Calculated properties

SevenNet-0 (machine-learned potential) run on ordered GaP0.6Sb0.4 in R3m, -0.8% uniaxial strain parallel to [11-20] finished: energy relative to the unstrained cell = 0.285 meV/atom, uniaxial stress, positive in tension = -0.466 GPa
DFT (r2SCAN) run on pucherite (bismuth vanadate) finished: energy of formation = -2.11 eV per atom
SevenNet-l3i5 (machine-learned potential) run on AlIn3ScN5 in R3m, +3% uniaxial strain parallel to [1-100] finished: energy relative to the unstrained cell = 6.025 meV/atom, uniaxial stress, positive in tension = 4.428 GPa
rMS-RPBEl run on NbN (niobium nitride) in Pm-3m finished: volume = 12.8 Å³ per atom [lab value: NbN (Fm-3m): volume = 10.57 Å³/atom (diffraction)]
DFT-LDA run on HfS3 (hafnium trisulfide) in P2_1/m, sheared by +5.4% between the [100] and [010] axes finished: lowest optical phonon at the zone centre (negative if imaginary) = 75.41 cm⁻¹
DFT (PBEsol) run on Al3NiTa2 in R-3m finished: density of states within about 0.2 eV of the Fermi level = 0.520 states/eV per atom, shear modulus (Hill average) = 126.5 GPa, Young's modulus (Hill average) = 307.7 GPa, elastic constant C11 = 339.0 GPa, elastic constant C12 = 82.78 GPa, elastic constant C13 = 103.9 GPa
SCAN+rVV10 run on BaSr2Ca2O5 in C2/m (remark: doubtful) finished: hole mass (harmonic mean over directions) = 0.932 m_e
hybrid DFT (HSE06) run on BiSrBaSbO6 in Cm finished: volume = 15.2 Å³ per atom